DFT results

1. Ti2N (No. 194): TM enthalpy of formation -0.96 eV atom⁻¹; vs expt.: Ti2N (P42/mnm): formation enthalpy = -397.4 kJ/mol (handbook value quoted as experimental)